Simulation summary

Formula  Space group  Case  Theory  V/N [Å³/atom]  lab value
TaSbO₅  I4mm  -  DFT (PBEsol)  18.7  -
NaCdP  P6₃mc  -  DFT (PBE)  25.6  -
BiScO₃  P4mm  under 5 GPa pressure  r2SCAN meta-GGA  13.7  BiScO3 (C2) at ambient pressure: volume = 13.73 Å³/atom (diffraction)
ordered TiVSi₁.₅Ge₀.₅  Pmm2  -3% [001] uniaxial strain  DFT (PBE)  14.2  -
SbB3N4  Imm2  at 3 GPa  rVV10  12.5  -
GaTe  P6₃mc  -  vdW-DF-C09  30.4  GaTe (C2/m): volume = 29.94 Å³/atom (diffraction)
ordered MnS₀.₅Se₀.₅  P6̄m2  under 10 GPa pressure  PET-OMat-S (machine-learned potential)  14.4  -
alpha-NiS  P63/mmc  +2.4% biaxial strain in the (0001) plane  DFT-LDA  12.8  unstrained NiS (P63/mmc): volume = 13.60 Å³/atom (diffraction)